r²SCAN gives GdNiAs (space group P6₃/mmc, #194) a maximum atomic magnetic moment μ_max of 7.10 Bohr magnetons, a Js of 1.51 T, an absolute spin polarisation at the Fermi level of 37 % and a ferromagnetic stabilization energy relative to the lowest competing magnetic order of 25 meV per magnetic atom.
GGA-PBE gives NdPtIn (space group Pnma, #62) (remark: 4f moments left out) a net magnetization of 0.0 μB per atom.
r²SCAN+rVV10 gives CuTeSBr (space group P2₁/c, #14) a density of 4.90 g cm⁻³, an energy relative to competing phases of 17 meV atom⁻¹ and a cohesive energy of 3.06 eV per atom.
r²SCAN+rVV10 predicts that KNiAsO4 (space group R-3) has a maximum atomic magnetic moment μ_max of 1.66 Bohr magnetons, a Js of 0.00 T and a ferromagnetic stabilization energy relative to the lowest competing magnetic order of -5 meV per magnetic atom. In the lab, it shows an ordered moment of 1.8 μB (for Ni, neutron powder diffraction).
r²SCAN+rVV10 gives Mn7Ni2Bi8 (space group P-3m1) a cell volume per atom of 22 Å^3/atom.
r²SCAN gives K₃NbO₄ (space group I4̄2m, #121) a density of 2.63 g cm⁻³, an energy relative to competing phases of 42 meV atom⁻¹ and a cohesive energy of 4.89 eV per atom.
r²SCAN gives CoNi₅ (space group R32, #155) a formation energy per atom of 0.0 eV per atom.
GGA-PBE gives Ra(IO3)2 (space group C2/c) a cell volume per atom of 21 Å^3/atom.
r²SCAN gives KPbVO₄ (space group P2₁, #4) (NM calculation) a modulus of rigidity (G) of 11 GPa and a Young modulus of 30 GPa.
HSE06 predicts that HgZnGeS₄ (space group I4̄, #82) has a cell volume per atom of 24 Å^3/atom.
HSE06 gives KLi2Bi (space group Pmmn) a computed direct gap Eg^dir of 0.77 eV.
r²SCAN gives YCd₂ (space group P4/nmm, #129) a computed band gap of 0.0 eV.
r²SCAN gives RhPtCu₂Zn₄ (space group I4/mmm, #139) a density of 10.79 g cm⁻³, a cohesive energy of 3.44 eV per atom and a DOS at EF of 0.314 per eV per atom.
G0W0 with spin-orbit coupling predicts that cubic LiRhO₂ has a computed band gap of 3.1 eV.
r²SCAN+U gives LiVPO₃F₄ (space group P1, #1) (element: Li) an energy above the convex hull with all lithium removed of 19 meV atom⁻¹.
HSE06 gives KBa₂Nb₃O₁₀ (space group Amm2, #38) a computed band gap of 1.7 eV.
r²SCAN+U gives LaMn₂AsF₄ (space group P3m1, #156) a density of 4.70 g cm⁻³ and an energy relative to competing phases of 164 meV atom⁻¹.
GGA-PBE predicts that Nb₄MoOs₃ (space group Im3̄m, #229) has a cell volume per atom of 16 Å^3/atom.
GGA-PBE predicts that NaLiV₂Cl₆ (space group P312, #149) has a formation energy per atom of -1.5 eV per atom.
r²SCAN predicts that Fe2As (space group P21/c) has a formation energy per atom of 0.1 eV per atom.
DD-r²SCANH with spin-orbit coupling gives K₂PdBr₃F (space group Amm2, #38) a DD-r²SCANH direct–fundamental gap difference Eg,dir − Eg of 0.00 eV.
r²SCAN gives BeSb₂ (space group C222₁, #20) a cell volume per atom of 28 Å^3/atom.
PBE+D3 gives Li₂CuO₂ (space group Immm, #71) a density of 3.78 g cm⁻³. When it is measured, the density is 3.68 g/cm³ (single crystal, X-ray diffraction).
r²SCAN+U gives RbCuCoF₇ (space group Imma, #74) a density of 3.93 g cm⁻³ and an energy relative to competing phases of 28 meV atom⁻¹.